DFT results

r2SCAN run on Au7NaO4 [C2/m] finished: theoretical band gap = 0.92 eV
PBEsol run on B19 IrW [Pmma], +3.38% shear deformation between [001] and [010] finished: theoretical band gap = 0.00 eV
HSE06 run on SnGeN2 [R3m] finished: theoretical band gap = 1.51 eV
HSE06@PBE run on ordered SrHf0.5Zr0.5O3 [I4/m] finished: theoretical band gap = 5.75 eV
GW (G₀W₀@PBE) run on rhombohedral MoS2, biaxially strained by +1.5% in the (0001) plane, cell otherwise fixed finished: theoretical band gap = 1.13 eV
PBEsol run on KYAg8 [C2/m], -4.5% biaxial strain in the (001) plane finished: theoretical band gap = 0.00 eV
LDA run on HfTe2 [P6_3/mmc] finished: theoretical band gap = 0.00 eV
GW (G₀W₀@PBE) run on ordered Ga0.5Al0.5N [P3m1], biaxially strained by -2.4% in the (11-20) plane finished: theoretical band gap = 4.09 eV
vdW-DF-cx run on CoNi3 [Cmmm], +2% biaxial strain in the (001) plane finished: theoretical band gap = 0.00 eV
LDA run on PtVTe4 [P2/m], biaxially strained by +3% in the (100) plane finished: theoretical band gap = 0.00 eV
PW91 run on cubic TiPbO3 finished: theoretical band gap = 1.64 eV
PBE run on AlY2Si2 [Immm], biaxially strained by +1.5% in the (001) plane, cell otherwise fixed finished: theoretical band gap = 0.00 eV
PBE0@PBE run on rock-salt PbTe, uniaxial strain ∥ [001]: +1.2% finished: theoretical band gap = 1.60 eV; vs measured: unstrained PbTe (rock salt, Fm-3m): band gap 0.19 eV (4 K, earlier experiment)
r2SCAN run on rhodochrosite (MnCO3) [R-3c] finished: theoretical band gap = 3.45 eV
PBE0@PBE run on Zr2PbBaO6 [Pmm2], uniaxial strain ∥ [001]: -0.8% finished: theoretical band gap = 5.60 eV
rev-vdW-DF2 run on CdPSe3 [R-3], biaxially strained by +2% in the (0001) plane finished: theoretical band gap = 0.84 eV; vs measured: unstrained CdPSe3 (rhombohedral, R-3): band gap 2.28 eV
rVV10 run on ZnSnSeTe [R3m] (remark: doubtful: the gap is so narrow that the bands may be crossed or inverted) finished: theoretical band gap = 0.13 eV
PBE run on ordered Sn0.25Ge0.75O2 [Immm] finished: theoretical band gap = 1.23 eV
GW (G₀W₀@PBE) run on KHF2 [I4/mcm] finished: theoretical band gap = 11.59 eV
PBEsol run on ZrSiC2 [R3m], biaxially strained by +3.6% in the (0001) plane finished: theoretical band gap = 1.13 eV
PBE run on ordered Ba0.5Sr0.5FCl [Imma], uniaxial strain ∥ [001]: +0.75% finished: theoretical band gap = 5.68 eV
PBEsol run on ordered Ta0.2Nb0.8N [P-6m2], biaxially strained by +1% in the (0001) plane finished: theoretical band gap = 0.00 eV
r2SCAN run on CuNa3Br4 [P-43m] finished: theoretical band gap = 2.15 eV
HSE06 run on ordered W0.5Mo0.5Se2, two-dimensional crystal, under an in-plane biaxial strain of -2% finished: theoretical band gap = 2.03 eV
GW (G₀W₀@PBE) run on B1 PbSe finished: theoretical band gap = 0.49 eV; vs measured: band gap 0.27 eV (cubic, 300 K)
RPBE run on ScLuSi2O7 [C2], uniaxial strain ∥ [100]: -2.25% finished: theoretical band gap = 4.67 eV
GFN1-xTB (tight binding) run on ordered Ge0.125Si0.875C [P3m1] finished: theoretical band gap = 2.35 eV
optB88-vdW run on ordered KLi4Ta0.5Nb0.5O5 [P1] finished: theoretical band gap = 4.21 eV
PBE0@PBE run on MgCd2ZnTe4 [Pm], at 6 GPa finished: theoretical band gap = 2.84 eV
r2SCAN run on SbFeO3 [R3m], uniaxial strain ∥ [0001]: -1.5% finished: theoretical band gap = 1.73 eV
r2SCAN run on SnFeCu2S4 [I-42m] finished: theoretical band gap = 0.00 eV; vs measured: band gap 1.52 eV (powder, flower-like particles, microwave synthesis)
r2SCAN run on Nb3Ta2C2N3 [Amm2], biaxially strained by +1.2% in the (001) plane finished: theoretical band gap = 0.00 eV